crystal; space group; case; method; remark; result; observed
Cd2MgSeTe2; Cm; (0 1 0) surface, film thickness 9.0 Å; GGA-PBEsol; -; calculated E_g^dir 1.784 eV; -
Ru; Fm-3m; (1 1 1) surface, film thickness 6.6 Å; r²SCAN; doubtful: it includes the strain energy of another functional's geometry; surface energy per unit area 2.39 J/m²; -
chlorargyrite (AgCl); -; (0 0 1) surface, film thickness 21.8 Å; r2SCAN+rVV10; -; VBM depth below vacuum 5.66 eV; AgCl (Fm-3m): ionisation energy 6 eV (photoemission threshold)
Ge2Si3C3Sn2; P3m1; Al_Ge center (4-fold site), 25% Al doping; LAK; -; D(E) averaged from about 0.4 eV below to about 0.4 eV above E_F 0.091 states/eV per atom; -
Zn2CdMgO4; P3m1; O_i[0] center, 32-atom host supercell; HSE06@PBE; -; "calculated widest band gap in the vicinity of the Fermi level 2.138 eV; calculated HOMO-LUMO gap 2.138 eV"; -
ZrHfCN; R3m; H_i[0] center, 28-atom host supercell, chemical potentials taken from the elemental phases; GGA-PBEsol; doubtful: it includes the strain energy of another functional's geometry; formation enthalpy 1.22 eV; -
Si2CGe; Pmn21; P_C center, 25% P doping; r²SCAN; -; D(E) averaged from about 0.4 eV below to about 0.4 eV above E_F 0.100 states/eV per atom; -
Cs2O; R-3m; (11-20) surface, film thickness 10.7 Å; GGA-PBE; -; VBM depth below vacuum 2.11 eV; -
WSSe; R3m; -; optB86b-vdW; -; harmonic mean of the directional hole effective masses 0.709 m0; -
GaBP2; P3m1; neutral P vacancy (next to 3 B and 1 Ga), 36-atom cell; GGA-PBEsol; -; "net spin magnetization integrated over the cell 0.918 μB; largest single-site spin moment (m_max) 0.085 μB"; -
orthorhombic ZnGeN2; -; (1 0 0) surface, film thickness 13.8 Å; GLLB-SC; -; calculated energy band gap 2.18 eV; bulk ZnGeN2 (Pna21): band gap 3.3 eV (approximate value)
Ga2CoO4; Fd-3m; V_Ga[0] center, 28-atom host supercell; HSE; -; calculated HOMO-LUMO gap 0.000 eV; -
WMoS4; Pmmn; sheet, 2 layers; HSEsol; -; calculated E_g^dir 2.254 eV; bulk WMoS4 (alloy, P63/mmc): smallest direct gap 1.85 eV (photoluminescence)
Zr2N; P42/mnm; (1 0 0) surface, film thickness 5.4 Å; GGA-PBEsol; -; surface energy per unit area 2.49 J/m²; -
Sn2Hf2Se3S5; Cm; -; B3LYP; -; calculated energy band gap 0.68 eV; -
η-carbide Mn3W3C; -; C_i[0] center, 28-atom host supercell, chemical potentials taken from the elemental phases; GGA-PBEsol; -; formation enthalpy 1.52 eV; -
diamond (C); -; Si_C center, 1 out of 54; r²SCAN; -; "calculated widest band gap in the vicinity of the Fermi level 3.996 eV; calculated HOMO-LUMO gap 3.996 eV"; undoped C (diamond, Fd-3m): band gap 5.4 eV (298 K)
t-ZrO2; -; (1 0 0) surface, film thickness 3.6 Å; HSE06@PBE; -; VBM depth below vacuum 7.30 eV; -
Hf5Si3N; P63/mcm; Zr_Hf center (8-fold site), 1 out of 20; GGA-PBE; -; substitution energy -0.09 eV; -
InSc5N6; C2/m; -; GGA-PBE; -; electron effective mass 0.33 m0; -
GaAl3Sc4O12; R3; -; GGA-PBE; doubtful: it includes the strain energy of another functional's geometry; formation energy per atom -3.17 eV/atom; -
SnHfO4; Cmmm; biaxially strained by -0.8% in the (010) plane (tetragonal {110}); GGA-PBEsol; -; "unit cell dimension a 6.720 Å; b-axis length 6.842 Å; c-axis length 3.169 Å"; -
InGa2Al2Sb5; Cm; -; GGA-PBE; -; calculated HOMO-LUMO gap 0.000 eV; -
Al2CS; R3m; neutral S-on-C antisite, 28-atom cell; SCAN; doubtful; "net spin magnetization integrated over the cell 0.222 μB; largest single-site spin moment (m_max) 0.004 μB"; -